Calculated properties

## Ge₆LuMn₆ (space group P6/mmm)
DFT (r2SCAN) results
largest atomic moment: 2.44 μB
magnetisation: 0.00 T
size of the spin polarisation at Fermi level: 0.00 %
lead of parallel spins over the best other order: -21 meV per magnetic atom
experiment: ordered moment 1.86 μB (for Mn, 300 K, neutron powder diffraction)

## In₆O₁₂W (space group R-3)
hybrid DFT (HSE06) results
electronic permittivity: 4.45
lowest optical vibration at Γ: 87 cm⁻¹
highest vibration at Γ, with the longitudinal shift: 839 cm⁻¹

## Al₂O₄Pb (space group Ama2), neutral oxygen vacancy (V_O)
DFT (r2SCAN) results
change of the net moment by a vacancy: 0.00 μB

## InHf3N2 (space group P63/mmc), dilute S solute
DFT (r2SCAN) results
heat of solution of S on N's site: -1.36 eV
heat of solution of S on N's site at saturation: 1.65 eV
change of volume by one atom of S on N's site: 11.6 Å³

## SrTe₃Zr (space group Pnma), (102) face
r²SCAN+rVV10 results
work function: 4.44 eV

## Ni5O6 (space group C2/m), (131) surface
DFT (r2SCAN) results
remark: on (131), next to Ni and O
barrier to splitting gaseous H2 in r2SCAN: 0.239 eV
barrier to splitting adsorbed H2 in r2SCAN: 0.43 eV
transition-state energy for splitting H2 in r2SCAN: 0.24 eV
energy of H2's fragments side by side in r2SCAN: -0.80 eV

## Au₈Br₇Cs₈CuI₁₆ (space group P1)
r²SCAN+rVV10 results
bulk modulus: 15 GPa

## HgMg₇S₂₄Zn₁₆ (space group Pm)
r²SCANh results
calculated band gap: 3.47 eV

## 2H-SZn, (10-10) face
DFT (r2SCAN) results
remark: on (10−10), next to S and Zn
barrier to splitting gaseous H2 in r2SCAN: 1.275 eV
barrier to splitting adsorbed H2 in r2SCAN: 1.34 eV
transition-state energy for splitting H2 in r2SCAN: 1.28 eV
energy of H2's fragments side by side in r2SCAN: 0.98 eV

## Ag3Sc(PO4)2 (space group C2/m)
hybrid DFT (HSE06) results
calculated least direct gap: 3.50 eV

## SrIrBe (space group P4/nmm)
r²SCAN+rVV10 results
mean surface energy of the equilibrium shape: 0.786 J/m²
share of the equilibrium shape on its main form of face: 50 %
flatness of the equilibrium shape: 2.1
elongation of the equilibrium shape: 1
sphericity of the equilibrium shape: 0.82
formation energy of a 5 nm particle: -0.091 eV per atom

## O₇V₄ (space group P-1)
hybrid DFT (HSE06) results
volume: 10.1 Å³ per atom
experiment: volume 9.82 Å³/atom (diffraction)

## GdIn₅Ru (space group P4/mmm)
r²SCAN+rVV10 results
largest atomic moment: 7.18 μB
magnetisation: 0.00 T
size of the spin polarisation at Fermi level: 0.00 %
lead of parallel spins over the best other order: -21 meV per magnetic atom

## LaMg₂Ni (space group Cmcm), (010) face, treated as non-magnetic
DFT (r2SCAN) results
work function: 2.65 eV

## As₄BeMgSi₂ (space group I-4)
DFT (r2SCAN) results
volume: 21.1 Å³ per atom

## SrCa2BN3 (space group P4/mmm)
DFT (r2SCAN) results
net moment: 0.00 μB per atom

## O₉Ti₃Y₂ (space group Pnma), (010) face
DFT (r2SCAN) results
surface energy: 1.22 J/m²

## Ho2CF2 (space group P-3m1), interstitial H
r²SCAN+rVV10, against HSE06's band edges results
remark: 4f levels left out
defect's deepest level, from the nearer band edge: 0.37 eV
defect's donor level, below the conduction-band bottom: 0.37 eV
defect's acceptor level, above the valence-band top: 1.55 eV
formation energy of interstitial H⁺ at the valence-band top: -0.63 eV

## SbScTe₃ (space group R3m), neutral antimony vacancy (V_Sb), under antimony-rich conditions
r²SCAN+rVV10 results
defect formation energy: 0.23 eV

## As₃SiTi₂ (space group P-4m2), (112) face
DFT (r2SCAN) results
surface energy: 1.05 J/m²

## CdCu₂PbS₃Se (space group Cm)
DFT (r2SCAN) results
net moment: 0.00 μB per atom

## Ni21Sb2P6 (space group Fm-3m), (110) surface, no spin
DFT (r2SCAN) results
work function: 4.95 eV

## CrO₆TaTi (space group P4₂nm), (110) face
the study of adsorption in HSE06+D4 (starting from r²SCAN's structures) results
adsorption energy of CO by HSE06+D4: -0.91 eV

## Ag₇Cr₈S₃₂ZnZr₈ (space group Fmm2)
DFT (r2SCAN) results
remark: the magnetic order is undecided
largest atomic moment: 2.78 μB
magnetisation: 0.00 T
size of the spin polarisation at Fermi level: 6 %
lead of parallel spins over the best other order: -3 meV per magnetic atom

## AlLu₃Ni₈ (space group P6₃/mmc)
DFT (r2SCAN) results
bulk modulus: 151 GPa

## Ga₁₁RuSe₃₀ (space group P1)
r²SCAN+rVV10 results
density: 5.14 g/cm³
energy above competing phases: 76 meV/atom
cohesive energy: 3.30 eV/atom

## GeMgP₂ (space group I-42d)
hybrid DFT (HSE06) results
calculated least direct gap: 2.11 eV
calculated band gap with spin-orbit coupling: 2.10 eV
density: 2.99 g/cm³
energy above competing phases: 3 meV/atom
experiment: GeMgP2 (sphalerite, F-43m): band gap 2.0 eV, density 2.92 g/cm³ (298 K, X-ray)

## ordered Ga₀.₇₅Al₀.₂₅P (space group P-43m)
hybrid DFT (HSE06) results
calculated band gap: 2.30 eV

## C₂Cs₂Pt (space group P-3m1)
DFT (r2SCAN) results
calculated band gap: 1.38 eV

## Si₄Ti₅ (space group Pnma), dilute W dopant
DFT (r2SCAN) results
heat of solution of W: -0.53 eV
heat of solution of W at saturation: -0.21 eV
change of volume by one atom of W: -2.5 Å³

## Cu₄InMg (space group F-43m)
DFT (r2SCAN) results
bulk modulus: 114 GPa

## AsMg₁₆O₄₈Sn₁₅ (space group R3)
r²SCANh results
volume: 11.1 Å³ per atom